r2SCAN run on L21 Co2FeAl, [001] axis strained uniaxially by -3.6% finished: density of states within about 0.2 eV of the Fermi level = 0.274 states/eV per atom, mean Fermi velocity = 6.045 10⁵ m/s, spin polarisation near the Fermi level = 36.35 %, largest spin moment on one atom = 2.935 μB, energy relative to the unstrained cell = 9.904 meV/atom, uniaxial stress, positive in tension = -8.321 GPa [measured: CoFe0.5Al0.5 (Pm-3m): ordered moment 2.68 μB (film, 10 nm, for Fe, 300 K, XMCD sum rules)]